DFT results

| Compound | Space group | Case | Functional | Result | experiment |
|---|---|---|---|---|---|
| TiAl2 | P63/mmc, #194 | - | HSE06 hybrid DFT | cell volume per atom 15.7 Å³/atom | TiAl2 (Cmmm): volume = 16.09 Å³/atom (diffraction) |
| 2H-WS2 | P63/mmc, #194 | uniaxial [1-100] strain of +1% | optB86b-vdW | ΔE vs. the undeformed cell 1.229 meV atom⁻¹; uniaxial stress σ (positive in tension) 2.251 GPa | - |